DFT results

compound & space group & experiment & theory & result \\
\hline
La2YFeSn & P4/mmm & - & r2SCAN & mean atomic volume 27.6 A^3/atom \\
monoclinic C16H30N2O4 & C2, No. 5 & - & r2SCAN+rVV10 & electron effective mass along a direction 26° from [10−1] 0.95 m0; electron effective mass along a direction 34° from [101] 1.6 m0; electron effective mass m_e* along the b direction 3.2 m0 \\
ZrTaTe4 & C2/m & - & r2SCAN+rVV10 & ε_2 at 0.5 eV excluding the intraband (Drude) term 21; ε_2 at 0.75 eV excluding the intraband (Drude) term 19; ε_2 at 1 eV excluding the intraband (Drude) term 16; ε_2 at 1.25 eV excluding the intraband (Drude) term 14; ε_2 at 1.5 eV excluding the intraband (Drude) term 8.5; ε_2 at 2 eV excluding the intraband (Drude) term 6.2 \\
monoclinic HgCr5Se8 & C2/m, No. 12 & - & HSE06 & theoretical energy gap 0.00 eV \\
CuSnF6 & P-1 & - & r2SCAN & band gap pressure coefficient -15.7 meV/GPa; theoretical band gap volume deformation potential 0.36 eV; theoretical slope of the minimum direct gap vs. ln(V/V_0) 0.37 eV; logarithmic derivative of the magnetic moment with respect to volume -0.06; bulk modulus (K) 23.1 GPa \\
monoclinic Ru2PdPt8 & C2/m, No. 12 & - & r2SCAN & maximum spin moment within an atomic sphere 0.65 Bohr magnetons \\
triclinic Ca2AgWO6 & P1, No. 1 & - & r2SCAN & Ag-projected spin moment magnitude from a calculation with spin-orbit coupling 0.40 Bohr magnetons \\
orthorhombic PbSbO2Br & Cmcm, No. 63 & - & r2SCAN & m_h* along b 1.7 m0; hole effective mass along [001] 1.9 m0; hole effective mass along the a axis 1.9 m0 \\
RbK3Ag2Bi2 & Pm & - & HSE06 & theoretical E_g (direct) 1.57 eV; theoretical E_g (with SOC) 1.05 eV; theoretical E_g^dir (with SOC) 1.25 eV \\
orthorhombic C4H8N2O2 & Pbca, No. 61 & volume = 8.46 Å³/atom (113 K, diffraction) & r2SCAN+rVV10 & mean atomic volume 8.1 A^3/atom \\
laihunite (Fe3Si2O8) & - & density = 3.967 g/cm³ (laihunite, directly measured, natural mineral) & r2SCAN+U & modulus of rigidity 68.3 GPa; Young's modulus 175 GPa; lateral contraction ratio ν 0.28; crystal density 4.08 g/cm3; bulk modulus (K) 125 GPa; universal elastic anisotropy index 0.41 \\
cubic Tb3Al & Pm-3m, No. 221 & - & r2SCAN & ε_2 at 0.5 eV excluding the intraband (Drude) term 25; ε_2 at 0.75 eV excluding the intraband (Drude) term 18; ε_2 at 1 eV excluding the intraband (Drude) term 33; ε_2 at 1.25 eV excluding the intraband (Drude) term 36; ε_2 at 1.5 eV excluding the intraband (Drude) term 39; ε_2 at 2 eV excluding the intraband (Drude) term 19 \\
hexagonal FeNb4Se8 & P63/mmc, No. 194 & - & r2SCAN & mean atomic volume 20.9 A^3/atom \\
monoclinic Rb2SrPaS4 & P2/m, No. 10 & - & r2SCAN+rVV10 shifted to the HSE06 gap & theoretical excess of the optical onset over the energy gap 0.18 eV; threshold energy for direct absorption of 10 per micrometer 4.80 eV; direct absorption coefficient at 589 nm 0.54 per μm; ideal PCE at 0.5 μm absorber thickness (direct transitions only) 13.5 % \\
tetragonal C16H20Fe4MoN4O20 & I-42m, No. 121 & - & r2SCAN+rVV10 & net magnetic moment μ 0.00 Bohr magnetons per atom \\
monoclinic Cs2In2Bi2O & C2/m, No. 12 & - & r2SCAN+rVV10 shifted to the HSE06 gap & n(0) 3.11; ε_∞ 9.66; real refractive index (589 nm) 3.86; birefringence Δn at long wavelengths 0.837; birefringence value (Δn) at λ = 589 nm 1.788; threshold energy for direct absorption of 1 per micrometer 0.98 eV \\
C18H22CuN4O8S2 & P-1 & - & r2SCAN+rVV10 & minimum N–H interatomic distance 1.02 Å; minimum H–C interatomic distance 1.08 Å; minimum C–O interatomic distance 1.22 Å; distance between nearest carbon atoms 1.38 Å; minimum O–S interatomic distance 1.46 Å; minimum N–Cu interatomic distance 1.99 Å \\
hexagonal Ti3Fe2Ga3 & P-62m, No. 189 & - & r2SCAN & volume-normalized absorption cross section of a small nanosphere in water (400–700 nm) 13 μm²/μm³; volume-normalized absorption cross section of a small nanosphere in water (700–1350 nm) 3.9 μm²/μm³ \\
orthorhombic TiVB3 & Cmcm, No. 63 & - & r2SCAN & maximum ρλ over the transport axes 29.3 ×10⁻¹⁶ Ω m² \\
orthorhombic Eu3VO6 & Cmc21, No. 36 & - & r2SCAN & average Eu Bader charge 1.81 e; average V Bader charge 2.16 e; average O Bader charge -1.27 e \\
rhombohedral Ca3Pt7B2 & R-3m, No. 166 & - & r2SCAN & Ca 3d partial density of states at the Fermi level per eV per Ca atom 0.12; Pt 5d partial density of states at the Fermi level per eV per Pt atom 0.13; B 2p partial density of states at the Fermi level per eV per B atom 0.16 \\
tetragonal Sr2AgAu4Ga3 & P-4m2, No. 115 & - & r2SCAN & ε_2 at 0.5 eV excluding the intraband (Drude) term 70; ε_2 at 0.75 eV excluding the intraband (Drude) term 41; ε_2 at 1 eV excluding the intraband (Drude) term 27; ε_2 at 1.25 eV excluding the intraband (Drude) term 24; ε_2 at 1.5 eV excluding the intraband (Drude) term 22; ε_2 at 2 eV excluding the intraband (Drude) term 13 \\
Li4MnTaO6 & C2 & - & r2SCAN+U shifted to the HSE06 gap & n(0) 1.96; ε_∞ 3.85; real refractive index (589 nm) 2.01; birefringence Δn at long wavelengths 0.160; birefringence value (Δn) at λ = 589 nm 0.179; Abbe value 24 \\
tetragonal Ba2UO2N2 & I4/mmm, No. 139 & - & r2SCAN & minimum U–N interatomic distance 2.14 Å; minimum U–O interatomic distance 2.19 Å; minimum Ba–O interatomic distance 2.67 Å \\
MgV3O(PO4)3 & P21/m & - & r2SCAN+U & m_h* along b 2.0 m0; m*_h (∥ [101]) 34 m0 \\
orthorhombic TaCoNi2 & Pmmn, No. 59 & - & r2SCAN & DOS(E_F) 0.39 per eV per atom \\
orthorhombic C18H10N2S2 & Pmn21, No. 31 & - & r2SCAN+rVV10 & m_e* 8.30 m0 \\
tetragonal KNaNdNbO5 & P4/nmm, No. 129 & - & r2SCAN & splitting of the top two valence bands 0.39 eV \\
monoclinic RbFeTe2 & C2/c, No. 15 & - & r2SCAN+rVV10 & effective mass of holes at 12° to the c-axis 0.52 m0; m_h* along b 0.87 m0; hole effective mass at 12° from the normal to the bc plane 3.6 m0 \\
Al2SiTe & I-42d & - & r2SCAN+rVV10 & formation enthalpy -0.18 eV atom⁻¹ \\
C28H28Cu2I2N6S2 & P-1 & - & r2SCAN+rVV10 & average N Bader charge -1.32 e; average H Bader charge 0.07 e; average Cu Bader charge 0.61 e; average C Bader charge 0.20 e; average S Bader charge 0.17 e; average I Bader charge -0.53 e \\
tetragonal Sc5PtZn4 & P4/mmm, No. 123 & - & r2SCAN & ε_2 at 0.5 eV excluding the intraband (Drude) term 20; ε_2 at 0.75 eV excluding the intraband (Drude) term 7.9; ε_2 at 1 eV excluding the intraband (Drude) term 16; ε_2 at 1.25 eV excluding the intraband (Drude) term 19; ε_2 at 1.5 eV excluding the intraband (Drude) term 19; ε_2 at 2 eV excluding the intraband (Drude) term 14 \\